Calculated properties

GGA-PBEsol predicts that tetragonal ZrTi2PbS6 (space group No. 123) has a volume per atom of 19.4 Å³/atom.
PET-OMat-S (machine-learned potential) predicts that CsAg3O2 (space group P-3m1) (+1.6% biaxial strain in the (0001) plane) has a volume per atom of 28.1 Å³/atom.
GGA-PBEsol gives tetragonal GeBiSbSe4 (space group No. 119) a volume per atom of 26.0 Å³/atom.
GGA-PBEsol gives TiSe (space group Pnma) a volume per atom of 16.9 Å³/atom. When it is measured, the volume is 17.56 Å³/atom (diffraction).
GGA-PBEsol gives cubic Fe (space group No. 225) (remark: doubtful) a volume per atom of 10.0 Å³/atom. Experimentally, it has a volume of 11.58 Å³/atom (diffraction).
PET-OMAD-S (machine-learned potential) predicts that orthorhombic Si3GeSn2 (space group No. 44) (-1.6% uniaxial strain along [001]) has a volume per atom of 24.6 Å³/atom.
r²SCAN predicts that rhombohedral AlGa5N6 (space group No. 146) (+0.5% uniaxial strain along [0001]) has a volume per atom of 11.3 Å³/atom.
SevenNet-l3i5+D3(BJ) (machine-learned potential) predicts that monoclinic Sn4S7Se (space group No. 6) (-1.5% uniaxial strain along [100]) has a volume per atom of 23.2 Å³/atom.